According to r2SCAN meta-GGA, Cd4ZnO5 [R3m] (at 2 GPa) has a volume of 15.3 Å³ per atom.
At the PET-OMat-S (machine-learned potential) level, Ga₂AuRh₄Fe [#123] (-3% biaxial strain in the (001) plane) (remark: doubtful: it relaxed to a cell whose proportions differ from the given one's by over 8%) shows a volume of 14.3 Å³ per atom.
According to DFT (PBEsol), ilmenite-type zinc metasilicate [#148] has a volume of 9.0 Å³ per atom. As measured, ZnSiO3 (C2/c) has a volume of 11.05 Å³/atom (diffraction).
According to r2SCAN meta-GGA, In2SnSe [Pmn21] has a volume of 33.2 Å³ per atom.
At the rVV10 level, C₄H₅N₂O₃P [#14] (at 2 GPa) shows a volume of 9.3 Å³ per atom. Experimentally, C4H5N2O3P (P21/c) at ambient pressure has a volume of 10.90 Å³/atom (293 K, diffraction).
According to DFT-LDA, RhLiRb₂F₆ [#225] has a volume of 12.9 Å³ per atom.
According to PET-OMat-S+D3(BJ) (machine-learned potential), GaIn₃TeSe₃ [#160] (-0.8% uniaxial strain along [11-20]) has a volume of 29.3 Å³ per atom.
At the DFT (PBEsol) level, plutonium dodecaboride [#225] (+3% uniaxial strain along [001]) shows a volume of 8.0 Å³ per atom.
According to r2SCAN+SOC, Zn₄CuPd [#12] has a volume of 13.5 Å³ per atom.
At the optB88-vdW level, In₂KNaO₂ [#8] shows a volume of 21.3 Å³ per atom.
According to r2SCAN meta-GGA, Mg2Cd3SSe4 [Imm2] has a volume of 27.1 Å³ per atom.
At the PET-MAD-S 1.6 (machine-learned potential) level, Tl₄C₂SeS₅ [#5] shows a volume of 25.8 Å³ per atom.